Calculated properties

2H-SiC (space group P63mc), started as wurtzite by EDIP (force field) -> energy relative to the P63mc (form 1) phase 0.00 meV per atom
WMo3Te8 (space group Imm2), +3% biaxial strain in the (010) plane by rev-vdW-DF2 -> lattice parameter along the a axis 3.641 angstrom, b 27.71 angstrom, c-axis lattice parameter 6.307 angstrom, mass density 7.790 g/cc, mean nearest-neighbour distance 2.753 angstrom, minimum distance from Mo to its nearest neighbors 2.753 angstrom
GaN, (0001) in-plane biaxial strain of +2% by GLLB-SC -> reciprocal of the direction-averaged inverse hole effective mass 0.412 m_0 [experiment: unstrained GaN (wurtzite, P63mc): hole mass = 0.8 m_e (approximate)]
ordered In<sub>0.25</sub>Ga<sub>0.75</sub>Te (space group P3m1), +1.5% strain applied along the [1-100] axis by r²SCAN+D4 -> energy difference ΔE with respect to the unstrained lattice 1.439 meV per atom, axial stress under uniaxial loading (tensile positive) 0.952 GPa
WHfO<sub>4</sub> (space group I-4m2) by r²SCAN+rVV10 -> DOS near E<sub>F</sub> (about ±0.2 eV) 0.398 states/eV per atom
Mg3FeF8 (space group Cmmm), +5.4% shear strain between [010] and [100] by TPSS -> maximum site-projected spin moment 3.417 μ_B
spinel Y<sub>2</sub>CdSe<sub>4</sub>, [110], [001] shear strain component = +0.75% by GLLB-SC -> reciprocal of the direction-averaged inverse hole effective mass 0.453 m_0
Sn<sub>2</sub>TiZrTe<sub>8</sub> (space group P2/m) by PBE+D3(BJ) -> DOS near E<sub>F</sub> (about ±0.4 eV) 0.553 states/eV per atom
SiGe (space group Ama2), -2% uniaxial strain along [010] by PBEsol -> energy difference ΔE with respect to the unstrained lattice 2.860 meV per atom, axial stress under uniaxial loading (tensile positive) -2.065 GPa
GaAuS<sub>2</sub> (space group R-3m) by PBEsol -> mass density 6.933 g/cc, mean nearest-neighbour distance 2.318 angstrom, lattice parameter along the a axis 3.580 angstrom, c-axis lattice parameter 21.41 angstrom, average of the 6 shortest interatomic distances from the Ga site 2.437 angstrom
1T-HfSe<sub>2</sub>, [11-20], [0001] shear strain component = +3% by PBE+D3(BJ) (remark: without LO-TO splitting) -> highest phonon wavenumber at q = 0 (without LO–TO splitting) 219 cm-1
Td-WTe<sub>2</sub>, +2% strain applied along the [010] axis by PBE+D3(BJ) -> mean atomic volume 24.9 Å³ per atom
Zr<sub>2</sub>BiNaO<sub>6</sub> (space group Fm-3m) by MACE-MPA-0 (machine-learned potential) -> lowest q = 0 optical phonon frequency ν<sub>opt</sub> (minus sign if imaginary) -274.3 cm-1
ZnMgSi<sub>2</sub>N<sub>4</sub> (space group Pc), [010], [001] shear strain component = +5.4% by PW91 (remark: doubtful: it includes the strain energy of another functional's geometry) -> energy difference ΔE with respect to the unstrained lattice 10.82 meV per atom
ZrW5N6 (space group P-31m), -1% uniaxial strain along [1-100] by PET-OMAD-S (machine-learned potential) -> mean atomic volume 10.2 Å³ per atom
spinel Sc<sub>2</sub>MgS<sub>4</sub>, (001) in-plane biaxial strain of -3% by PBEsol -> computed band-gap energy 1.35 eV [experiment: unstrained Sc2MgS4 (Fd-3m): band gap = 3.0 eV (powder, 300 K, optical)]